DFT results

α-BiB3O6, +2.25% biaxial strain in the (100) plane, other dimensions held by mBJ → calculated band gap 5.16 eV; vs experimental value: unstrained BiB3O6 (C2): band gap = 4.55 eV (single crystal)